Calculated properties

Within SevenNet-l3i5 (machine-learned potential), Cr1 In1 O2 [R-3m] is found to have a B0 of 109 GPa.
a (100)-oriented C1 Hf1 N2 Zr2 surface [I4/mmm] (d_slab = 9.7 Å) was studied in MS0, where its N(E) within ~0.2 eV of EF equals 0.384 states/eV per atom.
Within SCAN+rVV10, the Au_Pd defect (site 2 of 4) in Bi1 Fe2 Pd9 [P4/mmm] (site fraction 1/18) (remark: doubtful: it includes the strain energy of another functional's geometry) is found to have a substitutional energy of -0.01 eV.
The (110) surface of Ag7Cu3 [P4mm] (6.0 Å film) was studied in HSE06 hybrid DFT (remark: doubtful: it includes the strain energy of another functional's geometry), where its surface energy γ equals 0.94 J m-2.
The (10-10) surface plane of SrTe (strontium telluride) [P6_3/mmc] (d_slab = 8.0 Å) was studied in DFT-LDA, where its electron affinity equals 3.37 eV. In experiments on SrTe (Fm-3m), the electron affinity is 2.4 eV (temperature dependence of conductivity and thermionic emission).
Within DFT-LDA, the (111) surface of Fe [Fm-3m] (7.9 Å film) (remark: doubtful) is found to have a largest atomic spin magnetic moment of 0.000 μB.
A two-dimensional structure of Ga1 In3 S1 Se3 was studied in HISS, where its ionisation energy equals 6.79 eV.
The N_B defect in B1 Ir4 Mg2 Sc2 [I4/mmm] (site fraction 1/4) was studied in SOGGA11, where its N(E) within ~0.4 eV of EF equals 0.259 states/eV per atom.
Within HSE06 hybrid DFT, a (110)-oriented Ba1 Ca3 Ge2 surface [Pmc2_1] (d_slab = 8.6 Å) is found to have a theoretical band gap of 0.47 eV.
Within r2SCAN meta-GGA, the (100) surface of FrGaS2 [C2/c] (10.3 Å film) is found to have an electron affinity of 2.18 eV.
The (001) surface of YScIr [Pnma] (12.8 Å film) was studied in HSEsol (remark: doubtful: it includes the strain energy of another functional's geometry), where its surface energy γ equals 1.25 J m-2.
The (001) surface of Ti2Ta2C3 [C2/m] (10.4 Å film) was studied in r2SCAN meta-GGA, where its mean nearest-neighbor separation equals 2.101 Å, its vertical distance between the film's topmost and bottommost nuclei equals 8.763 Å and its shortest nearest-neighbor distance equals 2.049 Å.